Computed values

Task: estimate the DFT (PBEsol) result for Al$_2$O$_3$ [Pnma, No. 62] (remark: doubtful: a label or description may not fit the structure that was computed).
Answer: atomic volume 10.9 Å³/atom
As measured, Al2O3 (R-3c) has a volume of 8.50 Å³/atom (diffraction).

Task: estimate the HSE06+D3 result for CH4N2Se [P-421m].
Answer: calculated energy gap 4.50 eV

Q: What does r2SCAN-L give for CaAu$_2$Se$_4$ [I4$_1$/a, No. 88] (at 1 GPa)?
A: The atomic volume is 23.9 Å³/atom.

Task: estimate the mBEEF result for Pd2AuBi4 [R-3m] (at 2 GPa).
Answer: mean density of states in a window of roughly ±0.2 eV centred on E$_F$ 0.370 states/eV per atom

Task: estimate the PBEsol+DMFT result for Ti$_3$AlN [Pm$\bar{3}$m, No. 221] (+1.2% uniaxial strain along [001]).
Answer: long-time d-shell moment in the paramagnet (maximum over sites) 0.220 μ_B, largest instantaneous d-shell moment m$_{inst}$ 1.613 μ_B and quasiparticle mass renormalisation 1.259

Q: What does DFT-LDA give for VMoP$_2$ [P$\bar{3}$m1, No. 164]?
A: The mean density of states in a window of roughly ±0.4 eV centred on E$_F$ is 0.534 states/eV per atom.

Task: estimate the r2SCAN meta-GGA result for Au$_2$CuPbTe$_4$ [I$\bar{4}$2m, No. 121].
Answer: elastic stiffness c33 60.38 GPa, elastic stiffness c44 17.82 GPa, Poisson's ratio (Voigt–Reuss–Hill average) 0.392, longitudinal wave velocity of the polycrystalline aggregate 2.946 km s⁻¹, shear sound speed (polycrystalline) 1.242 km s⁻¹ and Θ$_D$ (elastic) 132.9 K

Q: What does MACE-MPA-0 (machine-learned potential) give for cubic antiperovskite Ba$_3$SnO (+3% uniaxial strain along [001]) (remark: without LO-TO splitting)?
A: The maximum zone-center phonon frequency (no LO-TO splitting) is 140 cm-1.

Q: What does AM05 give for Sc$_2$Au$_2$Cd$_3$ [R$\bar{3}$m, No. 166]?
A: The mean density of states in a window of roughly ±0.2 eV centred on E$_F$ is 0.469 states/eV per atom.

Task: estimate the DFT (PBEsol) result for Cs$_2$U$_2$O$_7$ [C2/m, No. 12] (+1.5% biaxial strain in the (001) plane).
Answer: atomic volume 19.8 Å³/atom

Task: estimate the r2SCAN meta-GGA result for CoRh$_3$Bi$_4$P$_4$ [P1, No. 1] (-2% biaxial strain in the (100) plane).
Answer: cell parameter a 6.331 Å, b-axis lattice constant 6.206 Å, unit-cell parameter c 6.232 Å, mass density 9.842 g/cm³, average nearest-neighbor distance 2.398 Å and shortest center-to-vertex distance in the P coordination polyhedron 2.226 Å

Task: estimate the r2SCAN+D3(BJ) result for Al$_3$B$_5$N$_8$ [P$\bar{6}$m2, No. 187] (at 8 GPa).
Answer: cell parameter a 2.729 Å, unit-cell parameter c 23.82 Å, mass density 2.670 g/cm³, average nearest-neighbor distance 1.592 Å, shortest center-to-vertex distance in the B coordination polyhedron 1.576 Å and longest B–neighbour distance in the first coordination sphere 1.576 Å

Q: What does DFT (PBEsol) give for BaMgTe2 [P4/mmm] (remark: without LO-TO splitting)?
A: The maximum zone-center phonon frequency (no LO-TO splitting) is 152 cm-1.

Task: estimate the PET-OMat-S (machine-learned potential) result for Ag$_2$HgGeSeTe$_3$ [Ama2, No. 40].
Answer: atomic volume 31.8 Å³/atom

Q: What does SOGGA give for AgZn$_5$ [P4/mmm, No. 123]?
A: The mean density of states in a window of roughly ±0.2 eV centred on E$_F$ is 0.266 states/eV per atom and the total-energy difference E − E_P$\bar{6}$2m is 53.04 meV per atom.

Q: What does DFT (PBEsol) give for VTiAs$_2$ [Pmc2$_1$, No. 26]?
A: The K$_0$ is 131 GPa.